Simulation summary

Formula & Symmetry & observed & Method & Cell volume per atom [Å3/atom] \\
\hline
Li2ZnGeS4 & #121 & Li2ZnGeS4 (Pc): volume 19.84 Å³/atom (296 K, diffraction) & r²SCAN & 19.7 \\
antiperovskite Mn$_3$ZnN & #221 & volume 11.88 Å³/atom (diffraction) & r²SCAN & 12.2 \\